Q: What does optB88-vdW give for SnGe6Si (P3m1)?
A: The volume is 25.3 Å³/atom.

Task: estimate the DFT (PBEsol) result for AuSi<sub>2</sub>P<sub>3</sub> (Imm2, no. 44).
Answer: volume 18.9 Å³/atom

Q: What does hybrid DFT (HSE06) give for SrCuSeF (P4/nmm, no. 129) (-2% uniaxial strain along [110])?
A: The volume is 18.3 Å³/atom.
As measured, unstrained SrCuSeF (P4/nmm) has a volume of 18.25 Å³/atom (diffraction).

Task: estimate the revM06 result for cubic Na<sub>3</sub>Sb (Fm-3m, no. 225) (+1% uniaxial strain along [001]).
Answer: volume 25.4 Å³/atom
In experiments on unstrained Na3Sb (P63/mmc), the volume is 29.48 Å³/atom (diffraction).

Task: estimate the SCAN+rVV10 result for BaMg<sub>4</sub>Ga<sub>2</sub>Si (P4/mmm, no. 123).
Answer: volume 23.5 Å³/atom

Task: estimate the r2SCAN+rVV10 result for WHf<sub>3</sub>O<sub>8</sub> (P-6m2, no. 187).
Answer: volume 12.5 Å³/atom

Task: estimate the MACE-MPA-0 (machine-learned potential) result for GdScO3 (Pnma) (-1% uniaxial strain along [001]).
Answer: volume 12.7 Å³/atom
Measurements on unstrained GdScO3 (Pnma) find a volume of 12.47 Å³/atom (diffraction).

Task: estimate the vdW-DF result for Cd<sub>4</sub>ZnSeTe<sub>4</sub> (I-4m2, no. 119).
Answer: volume 34.9 Å³/atom

Task: estimate the DFT-LDA result for KLi<sub>2</sub>F<sub>3</sub> (Immm, no. 71) (+1.6% biaxial strain in the (010) plane).
Answer: volume 11.0 Å³/atom

Q: What does r2SCAN+rVV10 give for AuAlS<sub>2</sub> (P2/c, no. 13)?
A: The volume is 18.6 Å³/atom.

Q: What does MS-B86bl give for MgLaCu<sub>2</sub> (P6<sub>3</sub>/mmc, no. 194)?
A: The volume is 20.9 Å³/atom.

Q: What does DFT (r2SCAN) give for Cd<sub>3</sub>SnSe<sub>4</sub> (I-42m, no. 121) (+1% uniaxial strain along [100])?
A: The volume is 31.1 Å³/atom.

Task: estimate the vdW-DF2 result for Rb<sub>2</sub>AsOF<sub>5</sub> (I4mm, no. 107) (-0.5% biaxial strain in the (110) plane).
Answer: volume 18.1 Å³/atom

Task: estimate the hybrid DFT (HSE06) result for Hg<sub>2</sub>Cd<sub>2</sub>Se<sub>3</sub>Te (P-4m2, no. 115).
Answer: volume 30.7 Å³/atom

Task: estimate the PET-OMAD-S (machine-learned potential) result for MgTiIrZn (F-43m, no. 216).
Answer: volume 14.8 Å³/atom

Task: estimate the AM05 result for AlWCN (P3m1).
Answer: volume 11.7 Å³/atom